Simulation summary

Compound	Space group	System	experiment	Functional	Remark	Result
LuAuO2	R-3m	-	-	HSE06	-	calculated energy gap 3.60 eV
V5S8	C2/m	-	-	PBEsol+DMFT	-	largest lasting magnetic moment of any d shell in the paramagnetic regime 2.089 μB; largest unscreened (instantaneous) d-shell local moment 2.479 μB; quasiparticle mass renormalization 2.352
beta-Li$_{3}$PO$_{4}$	-	[100] axis strained uniaxially by -2%	unstrained Li3PO4 (Pmn21): refractive index = 1.557 (at 589 nm, middle principal value, optical mineralogy)	PBEsol	-	softest optical mode frequency at q = 0 (negative if unstable) 152.9 cm⁻¹; mean high-frequency relative permittivity 2.579; polarization-averaged long-wavelength refractive index 1.606
Zn$_{2}$Rh$_{4}$TiGe	#107	-	-	vdW-DF-cx	doubtful: it includes the strain energy of another functional's geometry	formation energy -0.67 eV per atom